DFT results

[DFT (PBEsol)] RbGaF3 [P-1]: cell volume per atom = 19 Å³ per atom
[PET-OMat-S (machine-learned potential)] CsRbNa4Ag6P4 [P2/m]: cell volume per atom = 25 Å³ per atom
[DFT (PBEsol)] α-Bi: cell volume per atom = 35 Å³ per atom [expt.: volume 34.99 Å³/atom (4 K, diffraction)]
[PET-OMAD-S (machine-learned potential)] In2B4SbAs5 [Cm]: cell volume per atom = 19 Å³ per atom
[MACE-MPA-0 (machine-learned potential)] Ba4Au2O [I4/mmm]: cell volume per atom = 35 Å³ per atom
[DFT (r2SCAN)] Ba2Ag6As5 [I4/mmm]: cell volume per atom = 23 Å³ per atom
[DFT (PBEsol)] WRh3Al2 [P4/mmm]: cell volume per atom = 14 Å³ per atom
[r²SCAN+D3(BJ)] In4GaP4As [Imm2]: cell volume per atom = 25 Å³ per atom
[DFT (PBEsol)] ScMo2Al4 [I4/mmm]: cell volume per atom = 16 Å³ per atom
[PET-OMat-S (machine-learned potential)] Cr3Co [Cmcm]: cell volume per atom = 11 Å³ per atom
[DFT (r2SCAN)] TiS [P63/mmc]: cell volume per atom = 15 Å³ per atom [expt.: volume 15.18 Å³/atom (diffraction)]
[DFT (PBEsol)] Ni5Ag3 [Cmmm]: cell volume per atom = 13 Å³ per atom
[TPSS] AgGaS2 [P3m1]: cell volume per atom = 19 Å³ per atom [expt.: AgGaS2 (I-42d): volume 21.30 Å³/atom (diffraction)]
[DFT (r2SCAN)] Mg3Hf2TiPd6 [Cmmm]: cell volume per atom = 17 Å³ per atom
[hybrid DFT (HSE06)] TlSe-type KInS2 [I4/mcm]: cell volume per atom = 26 Å³ per atom [expt.: KInS2 (C2/c): volume 27.91 Å³/atom (diffraction)]
[SevenNet-0 (machine-learned potential)] Sn4SbP2 [R-3m]: cell volume per atom = 25 Å³ per atom
[hybrid DFT (HSE06)] Na4Zn2TiSnS2Se6 [Cm]: cell volume per atom = 25 Å³ per atom
[vdW-DF3-opt1] Sr3Ni [P6322]: cell volume per atom = 38 Å³ per atom
[DFT (PBEsol)] Hg2Zn7CdS4Se6 [Cm]: cell volume per atom = 23 Å³ per atom
[PET-OMat-S (machine-learned potential)] Ti6NbBi [Amm2]: cell volume per atom = 18 Å³ per atom
[DFT (r2SCAN)] Au3InSb [P3m1]: cell volume per atom = 22 Å³ per atom
[DFT (r2SCAN)] CsHgBrI2 [P21/m]: cell volume per atom = 47 Å³ per atom
[DFT (PBEsol)] PdPt3Se8 [R-3]: cell volume per atom = 19 Å³ per atom
[DFT (r2SCAN)] Ta3WC2N2 [Pmm2]: cell volume per atom = 11 Å³ per atom
[DFT (r2SCAN)] InRhO3 [Pnma]: cell volume per atom = 11 Å³ per atom
[MACE-MPA-0 (machine-learned potential)] BaAgCuS2 [Cmme]: cell volume per atom = 23 Å³ per atom
[DFT (PBEsol)] UVC2 [Pnma]: cell volume per atom = 12 Å³ per atom
[PET-OMAD-S+D3(BJ) (machine-learned potential)] Cs2AgVS4 [Fddd]: cell volume per atom = 28 Å³ per atom [expt.: volume 30.87 Å³/atom (diffraction)]
[DFT (PBEsol)] B-V2O5: cell volume per atom = 10 Å³ per atom [expt.: V2O5 (Pmmn): volume 12.91 Å³/atom (diffraction)]
[DFT (PBEsol)] Mg2CdZn2Se5 [Imm2]: cell volume per atom = 25 Å³ per atom
[PET-OMat-S (machine-learned potential)] MnAl2 [Fddd]: cell volume per atom = 14 Å³ per atom
[PET-OMat-S (machine-learned potential)] Ti6PdSb [Pm-3]: cell volume per atom = 17 Å³ per atom